First-principles data

Calculations on β-Sn (I41/amd) (+1% biaxial strain in the (001) plane) with DFT-PBEsol yield a volume per atom of 27.2 Å3/atom. When unstrained Sn (I41/amd) is measured, the volume is 27.06 Å³/atom (298 K, diffraction).